DFT results

PET-OMat-S (machine-learned potential) predicts that cubic GaW3N (#221) (-3.6% uniaxial strain along [001], other dimensions held) has an E(ε) − E(0) of 33.70 meV/atom and a uniaxial tensile stress (negative in compression) of -22.23 GPa.

LDA+SOC gives ReWS2Se2 (P-6m2) a calculated band-gap energy of 0.00 eV.

PET-MAD-S 1.6 (machine-learned potential) predicts that tetragonal SiGe5 (#119) has a mean atomic volume of 22.4 Å³ per atom.

PBE predicts that orthorhombic Al2GaInAs2Sb2 (#42) has a mean atomic volume of 28.2 Å³ per atom.

MACE-MPA-0 (machine-learned potential) predicts that orthorhombic Pb4CGe3 (#38) has a mean atomic volume of 28.4 Å³ per atom.

PBEsol gives orthorhombic Ga4NP2As (#38) (at 8 GPa) a mean atomic volume of 17.0 Å³ per atom.

PBEsol predicts that cubic magnesium (#225) has a mean density of states in a window of roughly ±0.2 eV centred on E_F of 0.470 states/eV per atom, a ⟨v_F⟩ of 11.37 10⁵ m/s, an isotropic shear modulus μ (Hill approximation) of 15.42 GPa, a polycrystalline Young's modulus (Hill) of 40.61 GPa, an elastic stiffness constant C11 of 46.74 GPa and an elastic stiffness constant C12 of 31.91 GPa. Experimentally, Mg (P63/mmc) has a shear modulus of 16.5 GPa (298 K). Experimentally, Mg (hexagonal, P63/mmc) has a Young's modulus of 45 GPa.

SevenNet-0 (machine-learned potential) gives tetragonal CuNi (#129) a mean atomic volume of 11.4 Å³ per atom.

PBE gives cubic Rh3GdB (#221) (-1.2% uniaxial strain along [001]) a net magnetization of 1.37 μB/atom. Experiment gives unstrained Rh3GdB (cubic perovskite, Pm-3m) a saturation moment per atom of 1.384 μB (powder, in a saturating field, SQUID magnetometry).

PBE+U predicts that EuCoTl (Pnma) has a ΔH_f of 0.11 eV/atom.

PBEsol gives rock-salt ytterbium monoselenide (#225) a direction-averaged optical dielectric constant of 6.152, a static refractive index n(0) averaged over directions of 2.480 and a n_e − n_o of 0.000.

GW (G0W0@PBE) predicts that hexagonal AlGaIn2S6 (#187) (at 1 GPa) (remark: doubtful: the step to a band edge, which was taken from another method's bands, may not hold here) has a calculated lowest direct bandgap of 1.006 eV.

PBEsol predicts that orthorhombic Sn4Cu (#68) has a mean density of states in a window of roughly ±0.2 eV centred on E_F of 0.466 states/eV per atom.

rev-vdW-DF2 gives monoclinic MoWSe2Te2 (#8) (+2.4% uniaxial strain along [010]) an electron effective mass m* of 0.54 m₀.

PBE predicts that a freestanding sheet of molybdenum ditelluride (+0.5% biaxial strain in its plane) has an ionization potential (IP) of 4.86 eV.

rev-vdW-DF2 gives AuO2F6 (P-1) (at 8 GPa) a mean atomic volume of 10.8 Å³ per atom. In the lab, AuO2F6 (P-1) at ambient pressure shows a volume of 13.27 Å³/atom (diffraction).

PBE gives AuCu3-type ScIn3 (Pm-3m) a longitudinal sound velocity v_l (polycrystalline) of 3.500 km/s, a polycrystalline shear wave velocity of 1.766 km/s and a Debye temperature (elastic) of 206.2 K.

GW (G0W0@PBEsol) gives rhombohedral Li9P2N (#166) a calculated band-gap energy of 1.79 eV.

PET-OMat-S (machine-learned potential) gives a freestanding sheet of gallium antimonide a softest optical mode frequency at q = 0 (negative if unstable) of -97.29 cm⁻¹.

r2SCAN gives zinc-blende indium phosphide a bulk modulus of 68 GPa. When it is measured, the bulk modulus is 71 GPa (cubic).

PBEsol predicts that cubic BiPtRhLi (#216) (remark: doubtful: the average over energy may be far from the value at the Fermi level itself, and can even change the other way) has a mean density of states in a window of roughly ±0.2 eV centred on E_F of 0.882 states/eV per atom.

r2SCAN gives Ti3MoAl8 (Amm2) (+1.5% uniaxial strain along [100]) a mean density of states in a window of roughly ±0.4 eV centred on E_F of 0.499 states/eV per atom, an E(ε) − E(0) of 1.753 meV/atom and a uniaxial tensile stress (negative in compression) of 2.516 GPa.

PW91 predicts that cubic OsSr2NaS6 (#225) (remark: doubtful: it includes the strain energy of another functional's geometry) has a ΔH_f of -0.89 eV/atom.

PBE predicts that MnO2 (Fd-3m) has a unit-cell parameter a of 8.137 Å, a ρ of 4.288 g/cm3, a nearest-neighbor distance averaged over all atoms of 1.921 Å and a d_min(Mn–any atom) of 1.921 Å. Experimentally, it has a = 8.03 Å (λ, powder, X-ray diffraction). Experimentally, MnO2 (rutile, P42/mnm) has a density of 5.026 g/cm³.